First-principles data

Compound & Space group & Case & Functional & Remark & Result & experiment \\
\hline
orthorhombic HfSe$_{6}$Zr$_{2}$ & Immm & - & MACE-MPA-0 (machine-learned potential) & - & lowest zone-center optical phonon frequency (negative if imaginary) 55.54 1/cm & - \\
orthorhombic Si$_{3}$Sn & Fmm2 & +2% uniaxial strain along [001] & DFT-LDA & - & lowest zone-center optical phonon frequency (negative if imaginary) 99.31 1/cm & - \\
trigonal AlGa$_{3}$P$_{3}$Sb & P3m1 & - & GFN1-xTB (tight binding) & - & lowest zone-center optical phonon frequency (negative if imaginary) 30.68 1/cm & - \\
cubic perovskite rubidium zinc fluoride & - & - & DFT (PBEsol) & - & lowest zone-center optical phonon frequency (negative if imaginary) 116.8 1/cm; mean high-frequency relative permittivity 2.551; static refractive index n(0) averaged over directions 1.597; birefringence (n$_{e}$ − n$_{o}$) 0.000 & refractive index = 1.508 (powder, at 589 nm, grain immersion) \\
orthorhombic AsB$_{4}$P$_{2}$Sb & Pmm2 & +1% uniaxial strain along [001] & r2SCAN meta-GGA & - & lowest zone-center optical phonon frequency (negative if imaginary) 140.9 1/cm & - \\
B2PN & - & sheet & MACE-MPA-0 (machine-learned potential) & doubtful: it relaxed to a cell whose proportions differ from the given one's by over 8% & lowest zone-center optical phonon frequency (negative if imaginary) 60.58 1/cm & - \\
Cd4Pb2SeS5 & P3m1 & - & DFT (PBEsol) & - & lowest zone-center optical phonon frequency (negative if imaginary) -25.40 1/cm & - \\
Li3Ag & Fm-3m & +0.8% biaxial strain in the (001) plane & DFT (PBEsol) & - & lowest zone-center optical phonon frequency (negative if imaginary) 171.3 1/cm & - \\
trigonal CdHgSSe & P3m1 & +2% biaxial strain in the (0001) plane & DFT (PBE) & - & lowest zone-center optical phonon frequency (negative if imaginary) 31.29 1/cm & - \\
AlN & P63/mmc & +1.5% uniaxial strain along [11-20] & revTPSS & - & lowest zone-center optical phonon frequency (negative if imaginary) 165.3 1/cm & - \\
tetragonal GeSi$_{6}$Sn & P-42m & - & r2SCAN meta-GGA & - & lowest zone-center optical phonon frequency (negative if imaginary) 89.76 1/cm & - \\
orthorhombic CdO$_{3}$Zn$_{2}$ & Imm2 & -0.75% biaxial strain in the (001) plane & DFT (PBEsol) & - & lowest zone-center optical phonon frequency (negative if imaginary) 72.76 1/cm & - \\
rhombohedral CdHgSTe & R3m & - & DFT (PBE) & - & lowest zone-center optical phonon frequency (negative if imaginary) 22.90 1/cm & - \\
rhombohedral SnTe$_{2}$Zn & R-3m & - & PET-OMAD-S (machine-learned potential) & - & lowest zone-center optical phonon frequency (negative if imaginary) 46.37 1/cm & - \\
hexagonal MoRu & P-6m2 & - & PET-OMat-S (machine-learned potential) & - & lowest zone-center optical phonon frequency (negative if imaginary) 120.9 1/cm & - \\
tetragonal Al$_{5}$As$_{2}$P$_{3}$ & I-4m2 & -2.25% biaxial strain in the (110) plane, other dimensions held & DFT (PBEsol) & - & lowest zone-center optical phonon frequency (negative if imaginary) 74.33 1/cm & - \\
monoclinic Al$_{2}$Ga$_{2}$P$_{3}$Sb & Pm & - & DFT (PBEsol) & - & lowest zone-center optical phonon frequency (negative if imaginary) 63.52 1/cm & - \\
MnSnO4 & Cmmm & - & DFT (PBE) & - & lowest zone-center optical phonon frequency (negative if imaginary) 88.56 1/cm & - \\
hexagonal rubidium antimonide & - & -4.5% uniaxial strain along [1-100], other dimensions held & MACE-MPA-0 (machine-learned potential) & - & lowest zone-center optical phonon frequency (negative if imaginary) 26.89 1/cm & - \\
monoclinic Cd$_{5}$HgSTe$_{5}$ & Cm & - & PET-OMat-S (machine-learned potential) & - & lowest zone-center optical phonon frequency (negative if imaginary) 21.85 1/cm & - \\
tetragonal BaO$_{2}$STi & P4/mmm & - & DFT (PBEsol) & - & lowest zone-center optical phonon frequency (negative if imaginary) -386.8 1/cm & - \\
orthorhombic Ga$_{3}$In$_{3}$Lu$_{2}$ & Pmm2 & - & PET-OMAD-S (machine-learned potential) & - & lowest zone-center optical phonon frequency (negative if imaginary) 53.53 1/cm & - \\
Fe6CoPd5 & P4/mmm & - & EAM (force field) & - & lowest zone-center optical phonon frequency (negative if imaginary) 82.05 1/cm & - \\
tetragonal BiCa$_{2}$O$_{6}$Sc & P4/mmm & - & MACE-MPA-0 (machine-learned potential) & - & lowest zone-center optical phonon frequency (negative if imaginary) -146.7 1/cm & - \\